DFT results

[r2SCAN meta-GGA] LaAlS3 (space group #167): mean atomic volume = 20.5 Å³ per atom
[HSE06 hybrid DFT] rutile stannic oxide, -1.5% isotropic strain within the (100) plane: mean atomic volume = 11.9 Å³ per atom [expt.: unstrained SnO2 (P42/mnm): volume 11.92 Å³/atom (diffraction)]
[r2SCAN meta-GGA] ZnHg6Te7 (space group #160): mean atomic volume = 34.6 Å³ per atom
[MACE-MPA-0 (machine-learned potential)] Cd7ZnSeTe7 (space group #160), -1% isotropic strain within the (0001) plane: mean atomic volume = 34.6 Å³ per atom